DFT results

Task: estimate the DFT (PBEsol) result for a neutral Ga-on-In antisite in rhombohedral InGaPSb (space group R3m, No. 160) (-0.75% biaxial strain in the (0001) plane of the ordered structure, 28-atom supercell, referenced to the pure elements).
Answer: ΔE_f -0.10 eV

Q: What does DFT (PBEsol) give for a Zr-for-Nb substitution (next to 4 C and 1 N) in tetragonal Nb₂Cr₂CN (space group P4mm, No. 99) (on 1 of 8 sublattice sites)?
A: The energy of substitution is -0.19 eV.

Task: estimate the DFT (PBEsol) result for a nanosheet of Si₅GeP₆.
Answer: CBM depth below vacuum 3.89 eV

Q: What does hybrid DFT (HSE06) give for orthorhombic HfPdSi (space group Pnma, No. 62)?
A: The calculated gap between the highest occupied and lowest unoccupied levels is 0.000 eV.

Q: What does DFT (PBEsol) give for the (0 0 1) facet of monoclinic Al₄SiO₈ (space group C2/m, No. 12) (14.8 Å slab)?
A: The CBM depth below vacuum is 4.02 eV.

Q: What does DFT (PBE) give for the (0 1 0) facet of monoclinic Pt₂GeSi (space group P2₁/m, No. 11) (3.7 Å slab)?
A: The electronic density of states near the Fermi level (within about 0.2 eV) is 0.562 states/eV per atom.

Task: estimate the DFT (PBE) result for the (0001) facet of hexagonal HfSn₂ (space group P6₂22, No. 180) (12.8 Å slab).
Answer: electron work function 4.00 eV

Q: What does DFT (LDA) give for an In-for-Cd substitution in wurtzite cadmium sulfide (space group P6₃mc, No. 186) (on 1 of 18 sublattice sites) (remark: doubtful: it includes the strain energy of another functional's geometry)?
A: The energy of substitution is 0.79 eV.

Q: What does DFT (PBE) give for a neutral Al-on-Cd antisite in Al2Cd (space group I4/mmm) (27-atom cell)?
A: The mean radial displacement of the defect's first coordination shell (positive outward) is -0.036 Å and the largest displacement of a host atom is 0.047 Å.

In the lab, Si3N4 (amorphous) shows an electron affinity of 2 eV.
Task: estimate the PBEsol+D3(BJ) result for the (0001) surface of beta-Si3N4 (space group P63/m) (4.4 Å film).
Answer: CBM depth below vacuum 4.59 eV

Task: estimate the vdW-DF2 result for a neutral vacant Ca site in tetragonal CaMnSi (space group P4/nmm, No. 129) (24 atoms per supercell).
Answer: electronic density of states near the Fermi level (within about 0.4 eV) 0.773 states/eV per atom, spin polarization near E_F -21.90 %, total magnetization of the cell 15.13 μB and max. atomic spin moment m_s 2.126 μB

Task: estimate the SevenNet-l3i5 (machine-learned potential) result for Li2Mg (space group Cmcm).
Answer: formation energy per atom -0.04 eV/atom

Task: estimate the DFT (PBEsol) result for monoclinic CoPdTe₄ (space group P2/m, No. 10).
Answer: electronic density of states near the Fermi level (within about 0.4 eV) 0.459 states/eV per atom

Q: What does MACE-MPA-0 (machine-learned potential) give for trigonal MgHg₃S₃O (space group P3m1, No. 156)?
A: The Voigt–Reuss–Hill shear modulus is 12.67 GPa, the Young's modulus (Voigt–Reuss–Hill average) is 35.29 GPa, the stiffness matrix element C11 is 69.50 GPa, the stiffness matrix element C12 is 46.33 GPa, the stiffness matrix element C13 is 44.62 GPa and the stiffness matrix element C33 is 89.09 GPa.

Task: estimate the DFT (r2SCAN) result for a S-for-N substitution in monoclinic LiH₂N (space group C2, No. 5) (on 1 of 8 sublattice sites) (remark: doubtful).
Answer: calculated largest E_g near the Fermi energy 1.552 eV

Q: What does DFT (PBEsol) give for HfTi3Si4 (space group Pm)?
A: The a-axis lattice constant is 5.036 Å, the cell parameter along the b axis is 3.654 Å and the c-axis length is 6.565 Å.

As measured, undoped NaI (Fm-3m) has a band gap of 5.9 eV.
Q: What does hybrid DFT (HSE06) give for a Te-for-I substitution in B1 sodium iodide (on 1 of 16 sublattice sites)?
A: The calculated largest E_g near the Fermi energy is 3.741 eV, the calculated gap between the highest occupied and lowest unoccupied levels is 0.000 eV, the total magnetization of the cell is 1 μB and the max. atomic spin moment m_s is 0.438 μB.

Q: What does revPBE give for the (112̄0) facet of trigonal InGaNAs (space group P3m1, No. 156) (7.4 Å slab)?
A: The CBM depth below vacuum is 4.17 eV.

Task: estimate the r2SCAN+D3(BJ) result for a Sb-for-Zr substitution in a sheet of TiZrNTe₂ (on 1 of 7 sublattice sites) (remark: doubtful: it includes the strain energy of another functional's geometry).
Answer: energy of substitution 5.11 eV

Q: What does DFT (r2SCAN) give for orthorhombic SrPbHfTiO₆ (space group Pmmm, No. 47)?
A: The calculated VBM–CBM gap is 2.69 eV.

Measurements on Mo3Pt (Pm-3n) find a volume of 15.50 Å³/atom (diffraction).
Task: estimate the PET-OMat-S (machine-learned potential) result for Cr3Si-type Mo₃Pt.
Answer: mean atomic volume 15.7 Å³/atom

Task: estimate the RPBE result for the (0 0 1) facet of monoclinic hafnium titanate (HfTiO₄) (space group P2/c, No. 13) (10.3 Å slab) (remark: doubtful: it includes the strain energy of another functional's geometry).
Answer: γ_surf 0.87 J/m^2

In the lab, BNbO4 (I41/amd) shows a volume of 8.81 Å³/atom (diffraction).
Task: estimate the DFT (PBE) result for zircon-type BNbO₄.
Answer: mean atomic volume 9.0 Å³/atom

Task: estimate the DFT (r2SCAN) result for a neutral Sb-on-Li antisite in tetragonal LiSb (space group P4/mmm, No. 123) (32 atoms per supercell).
Answer: mean radial displacement of the defect's first coordination shell (positive outward) 0.082 Å and largest displacement of a host atom 0.090 Å

Task: estimate the PET-OMAD-S (machine-learned potential) result for orthorhombic WMoGe₂Si₂ (space group Cmmm, No. 65).
Answer: bulk modulus K 195 GPa

Q: What does DFT (PBE) give for a Nb-for-Ti substitution in tetragonal Sr₂TiSnO₆ (space group I4/m, No. 87) (on 1 of 4 sublattice sites) (remark: doubtful)?
A: The total magnetization of the cell is 0.288 μB and the max. atomic spin moment m_s is 0.074 μB.

Q: What does DFT (r2SCAN) give for a S-for-N substitution (site 1 of 4) in monoclinic Pb₃Si₃N₈ (space group C2, No. 5) (x_S = 12.5%)?
A: The a-axis lattice constant is 9.958 Å, the cell parameter along the b axis is 7.649 Å, the c-axis length is 6.965 Å, the mean dopant–neighbour distance over the 2 closest atoms is 2.256 Å and the atomic volume change ΔΩ/Ω_0 is 11.03 %.

Task: estimate the DFT (r2SCAN) result for a neutral Sn interstitial in SnGe (space group P21/m) (24-atom cell, Sn-rich) (remark: doubtful: it includes the strain energy of another functional's geometry).
Answer: ΔE_f 2.81 eV

Q: What does DFT (PBEsol) give for a neutral vacant Ti site (site 3 of 3) in orthorhombic Ti₃NbC₂ (space group Imm2, No. 44) (24 atoms per supercell, pure elements as reference)?
A: The ΔE_f is 4.81 eV.

Task: estimate the WC result for the (0 1 0) facet of FeB-type titanium monosilicide (space group Pnma, No. 62) (3.6 Å slab).
Answer: DOS at the Fermi level 0.668 states/eV per atom

Task: estimate the DFT (PBEsol) result for a neutral Sb vacancy in B2AsSb (space group R3m) (28-atom cell).
Answer: mean radial displacement of the defect's first coordination shell (positive outward) -0.090 Å and largest displacement of a host atom 0.204 Å

Q: What does PBE+D3(BJ) give for covellite CuS (space group P63/mmc)?
A: The electronic density of states near the Fermi level (within about 0.4 eV) is 0.309 states/eV per atom.